Calculated properties

With r2SCAN, we obtain for TiTaNiAu (P4mm) a unit-cell parameter a of 3.191 Å, a c lattice constant of 6.058 Å, a density ρ of 13.04 g/cm³ and a mean nearest-neighbour distance of 2.647 Å.
With r2SCAN, we obtain for spinel zinc gallate (Fd3̄m) (uniaxial [111] strain of -0.5%) a unit-cell parameter a of 8.321 Å, a density ρ of 6.198 g/cm³, a mean nearest-neighbour distance of 1.974 Å, a shortest Ga nearest-neighbour distance of 1.988 Å, a longest Ga–neighbour distance in the first coordination sphere of 1.991 Å and a mean lateral strain ε_lat of 0.126 %. Experimentally, unstrained ZnGa2O4 (Fd-3m) has a = 8.333 Å (powder, X-ray diffraction) and a density of 6.15 g/cm³.
Calculations on Cu2CdSiSe4 (Pmn21) (+1% uniaxial strain along [100]) with HSE06 yield a unit-cell parameter a of 8.124 Å, a cell length b of 6.834 Å, a c lattice constant of 6.584 Å, a density ρ of 5.301 g/cm³, a mean nearest-neighbour distance of 2.372 Å and a shortest Si nearest-neighbour distance of 2.290 Å.
Calculations on Ca2CdO3 (Immm) with r2SCAN yield a unit-cell parameter a of 3.388 Å, a cell length b of 4.783 Å, a c lattice constant of 10.07 Å, a density ρ of 4.894 g/cm³ and a mean nearest-neighbour distance of 2.381 Å.
With r2SCAN, we obtain for β-zirconium monosilicide (Cmcm) (uniaxial [010] strain of +2.4%) a unit-cell parameter a of 3.751 Å, a cell length b of 10.18 Å, a c lattice constant of 3.746 Å, a density ρ of 5.538 g/cm³, a mean nearest-neighbour distance of 2.596 Å and a shortest Zr nearest-neighbour distance of 2.740 Å. Measurements on ZrSi (Cmcm) find a = 3.764, b = 9.917, c = 3.748 Å (diffraction, on the paper's own axes). Measurements on unstrained ZrSi (orthorhombic) find a density of 5.66 g/cm³.
With r2SCAN+D3(BJ), we obtain for FeAs₂O (Pmc2₁) (uniaxial [100] strain of -1.2%) a unit-cell parameter a of 3.458 Å, a cell length b of 7.414 Å, a c lattice constant of 5.908 Å, a density ρ of 4.860 g/cm³, a mean nearest-neighbour distance of 2.019 Å and a shortest O nearest-neighbour distance of 1.867 Å.
Calculations on Ni2B (I4/mcm) (at 4.5 GPa) with r2SCAN yield a unit-cell parameter a of 4.905 Å, a c lattice constant of 4.187 Å, a density ρ of 8.455 g/cm³, a mean nearest-neighbour distance of 2.100 Å, a shortest Ni nearest-neighbour distance of 2.103 Å and a longest Ni–neighbour distance in the first coordination sphere of 2.667 Å. In experiments on Ni2B (I4/mcm) at ambient pressure, a = 4.99 Å and the density is 7.9 g/cm³ (298 K).
Calculations on CrNi₂Ag (P4/mmm) with r2SCAN yield a unit-cell parameter a of 2.588 Å, a c lattice constant of 7.335 Å, a density ρ of 9.372 g/cm³, a mean nearest-neighbour distance of 2.483 Å, a shortest Ag nearest-neighbour distance of 2.588 Å and a longest Ag–neighbour distance in the first coordination sphere of 2.742 Å.
With r2SCAN, we obtain for ZnScGaSe₃Te (P1) a unit-cell parameter a of 5.908 Å, a cell length b of 6.045 Å, a c lattice constant of 6.886 Å, a density ρ of 4.577 g/cm³, a mean nearest-neighbour distance of 2.479 Å and a mean nearest-neighbour (NN) distance of selenium for a coordination number of 3 of 2.493 Å.
With r2SCAN, we obtain for V₃PtN (Pm3̄m) a unit-cell parameter a of 3.910 Å, a density ρ of 10.05 g/cm³ and a mean nearest-neighbour distance of 2.117 Å.
Calculations on SnPtS₂Te₂ (P2/m) (uniaxial [100] strain of -3.6%) with r2SCAN+D3(BJ) yield a unit-cell parameter a of 5.929 Å, a cell length b of 3.877 Å, a c lattice constant of 6.595 Å, a density ρ of 6.971 g/cm³, a mean nearest-neighbour distance of 2.535 Å and a shortest Te nearest-neighbour distance of 2.687 Å.
Calculations on GaAlNP (P3m1) (uniaxial [112̄0] strain of -0.75%) with r2SCAN yield a unit-cell parameter a of 3.502 Å, a c lattice constant of 11.47 Å, a density ρ of 3.883 g/cm³, a mean nearest-neighbour distance of 2.042 Å, a shortest Ga nearest-neighbour distance of 2.087 Å and a longest Ga–neighbour distance in the first coordination sphere of 2.355 Å.